Simulation summary

An Al-for-Si substitution in ordered Si0.5Ge0.5 in P3m1 (substitution level 1/18) was studied in PET-OMat-S (machine-learned potential), where its substitutional energy equals 0.23 eV. The (110) facet of monoclinic Cr3Te4 (11.2 Å thick film) was studied in PBEsol, where its work function Φ equals 4.72 eV. When Cr3Te4 (C2/m) is measured, the work function is 5.49 eV (film, 7 nm, synchrotron photoemission). HfO2 in P42/nmc was studied in HSE06@PBE, where its calculated lowest direct bandgap equals 6.481 eV. Experiment gives HfO2 (phase not stated) a smallest direct gap of 5.9 eV. Within PBE+D3(BJ), an ultrathin sheet of ReVS3Te in Pmn21 (1L nanosheet) is found to have a cleaving energy of 0.61 J/m^2. Within PET-OMat-S (machine-learned potential), the (11-20) facet of InN (7.1 Å thick film) is found to have an E_surf of 1.26 J/m^2. Within PBE, Ba substituting for La in LaIrSi3 in I4mm (1 in 5) is found to have a substitutional energy of 1.53 eV. Within PBE, neutral H at an interstitial site in M'-YTaO4 (24-atom cell, μi = μi(pure element)) is found to have a formation enthalpy of 2.21 eV. ordered In0.125Ga0.875Sb in P-4m2 (two widely spaced dopants) was studied in PBE, where its pair binding energy (negative = bound) equals 0.006 eV. A neutral H vacancy in delta-TiH2 in Fm-3m (48-atom cell, Ti-rich) was studied in LDA (remark: doubtful: it includes the strain energy of another functional's geometry), where its formation enthalpy equals 0.17 eV. The (0001) surface of WPb2 in P6222 (7.6 Å film) was studied in LDA (remark: doubtful: it includes the strain energy of another functional's geometry), where its E_surf equals 0.99 J/m^2. A (11-20) thin film of LaCuO2 (with a thickness of about 8 Å) was studied in revTPSS, where its valence band maximum below the vacuum level equals 3.61 eV. rock-salt PbTe in Fm-3m was studied in PBE0, where its calculated largest Eg near the Fermi energy equals 1.705 eV and its calculated HOMO-LUMO energy gap ΔEHL equals 1.705 eV. As measured, PbTe (Fm-3m) has a band gap of 0.19 eV (rock salt, 4 K, earlier experiment). Within LDA, Ga4SbAs3 in P-43m is found to have a mean atomic volume of 23.6 A^3/atom. Within PBE+D3(BJ), neutral S on the Mo site (site 1 of 2) in ordered W0.5Mo0.5S1.5Te0.5 in P3m1 (36-atom cell, μi = μi(pure element)) is found to have a formation enthalpy of 5.65 eV. Within PBE, a neutral vacant P site (next to 1 Al and 3 Ga) in Ga2AlP2As in P3m1 (24-atom cell, μi = μi(pure element)) (remark: doubtful: it includes the strain energy of another functional's geometry) is found to have a formation enthalpy of 2.93 eV. Within SevenNet-l3i5 (machine-learned potential), Co3Ir6Ag2Cu in Pm is found to have a Hill-averaged shear modulus GH of 64.58 GPa, a Hill Young's modulus EH of 176.8 GPa and a frequency of the highest optical mode at Γ in the computed cell of 293.6 cm⁻¹. A Ga-for-Ge substitution (3-fold site) in Cr3Ge2 in P-6m2 (substitution level 1/12) was studied in r2SCAN, where its substitutional energy equals 0.08 eV. The (010) facet of LiCaN in Pnma (7.3 Å thick film) was studied in r2SCAN, where its electron affinity χ equals 2.07 eV. Within PBE0@PBE, the (110) facet of ordered PbSe0.5S0.5 in P4/mmm (9.2 Å thick film) is found to have a valence band maximum below the vacuum level of 5.14 eV. An ultrathin sheet of CdCl2 in R-3m (4-layer-thick film) was studied in PBE, where its electron affinity χ equals 4.37 eV. ordered Sn0.25Si0.75S0.25Se1.75 in P1 was studied in r2SCAN+D3(BJ), where its hole effective mass mh* harmonically averaged over directions equals 1.203 m_e. The (010) facet of thenardite-type Ag2SO4 (5.7 Å thick film) was studied in r2SCAN, where its mean nearest-neighbour distance equals 1.729 Å, its extent of the slab's atomic coordinates along the surface normal equals 4.544 Å and its minimum interatomic distance equals 1.469 Å. Within HSE06@PBE, ordered SnS1.75Se0.25 in Cm is found to have a calculated band gap of 1.77 eV. A Mo-for-Ta substitution in cubic Laves phase Be2Ta (substitution level 1/8) was studied in PBEsol, where its substitutional energy equals -0.48 eV. The (100) surface of PbSnSe2 in P4/nmm (4.3 Å film) was studied in PBEsol (remark: doubtful: it includes the strain energy of another functional's geometry), where its E_surf equals 0.32 J/m^2. ordered InP0.5As0.5 in I-42d was studied in HSE06@PBE, where its calculated band gap equals 0.80 eV. The (10-10) surface of NiAs-type MgTe in P63/mmc (18.1 Å film) was studied in HSE06, where its valence band maximum below the vacuum level equals 6.10 eV. Within vdW-DF2, neutral S on the Ga site in a sheet of GaS (supercell of 36 atoms) (remark: doubtful) is found to have a valence band maximum below the vacuum level of 6.17 eV. A neutral vacant In site (site 1 of 3) in ordered In0.6Al0.4P0.6As0.4 in Cm (supercell of 30 atoms) was studied in LDA, where its calculated largest Eg near the Fermi energy equals 0.699 eV and its calculated HOMO-LUMO energy gap ΔEHL equals 0.000 eV. Within r2SCAN+rVV10, the (11-20) facet of PtCoO2 in R-3m (8.4 Å thick film) is found to have a work function Φ of 4.74 eV. Within r2SCAN, Zn4S3O in P-43m (remark: doubtful: it includes the strain energy of another functional's geometry) is found to have an excess enthalpy over a mechanical mixture of F-43m ZnO and F-43m ZnS of 76.64 meV atom⁻¹. A Si-for-Al substitution (12-fold site) in Pt3Zn3Al2 in Pm (substitution level 1/8) was studied in r2SCAN, where its unit-cell edge length a equals 5.325 Å, its b-axis length equals 4.070 Å, its c equals 5.349 Å, its average distance from the impurity site to the 12 nearest atoms equals 2.731 Å and its ΔV_atom/V_atom equals -0.002 %.